Calculated properties

Task: estimate the RPBE result for Pb1 Se1 Te1 Zn1 (P3m1, No. 156).
Answer: harmonic mean of the directional hole effective masses 0.494 m0

Task: estimate the PBEsol result for Pd3 Pt1 Ru2 Si3 (Amm2, No. 38).
Answer: cell volume per atom 13.9 Å3/atom

Q: What does PBEsol give for Al2 Lu1 O6 Y1 (P4/mmm, No. 123) (pressurized to 1.5 GPa)?
A: The harmonic mean of the directional hole effective masses is 0.726 m0.

Q: What does SCAN give for Sn2S2SeTe (P3m1) (+3.38% shear strain between [11-20] and [1-100])?
A: The mean density of states in a window of roughly ±0.2 eV centred on E<sub>F</sub> is 0.213 states/eV per atom.

Task: estimate the PBEsol result for ordered Ga<sub>1.5</sub>Al<sub>0.5</sub>O<sub>3</sub> (Cm, No. 8) (pressurized to 3 GPa).
Answer: d<sub>max</sub> from Ga to its first coordination shell 2.054 Å and relative volume variation -1.652 %

Q: What does PBE+D3 give for NiAs-type MgTe (pressurized to 3 GPa)?
A: The cell volume per atom is 24.6 Å3/atom.
As measured, MgTe (P63mc) at ambient pressure has a volume of 33.00 Å³/atom (diffraction).

Task: estimate the LDA result for N8 Si5 Ti1 (I-4, No. 82) (pressurized to 6 GPa).
Answer: lattice constant a 6.479 Å, lattice parameter c 6.429 Å, ρ<sub>calc</sub> 3.696 g cm⁻³, average nearest-neighbor distance ⟨d<sub>NN</sub>⟩ 1.729 Å, minimum first-shell distance around Si 1.704 Å and d<sub>max</sub> from Si to its first coordination shell 1.751 Å

Q: What does LDA give for Co1 Ru1 (P6<sub>3</sub>/mmc, No. 194)?
A: The calculated energy gap is 0.00 eV.

Q: What does MACE-MPA-0 (machine-learned potential) give for ordered Mg<sub>0.5</sub>Zn<sub>0.5</sub>Se (R3m, No. 160)?
A: The Voigt–Reuss–Hill shear modulus is 20.78 GPa, the polycrystalline Young's modulus (Hill) is 54.88 GPa, the elastic tensor component C<sub>11</sub> is 84.88 GPa, the elastic tensor component C<sub>12</sub> is 37.37 GPa, the elastic tensor component C<sub>13</sub> is 30.26 GPa and the elastic tensor component C<sub>33</sub> is 92.24 GPa.

Task: estimate the PBEsol result for In3 Na5 O4 (Pm, No. 6) (remark: doubtful: the gap is so narrow that the bands may be inverted).
Answer: conduction-band effective mass 0.89 m0

Task: estimate the r2SCAN result for TiMo (C2/m).
Answer: shortest Mo nearest-neighbor distance 2.559 Å

Q: What does PBE+U give for Ba2 Cr1 O5 Rh1 (Fmmm, No. 69)?
A: The lattice constant a is 8.105 Å, the lattice parameter b is 8.306 Å and the lattice parameter c is 16.61 Å.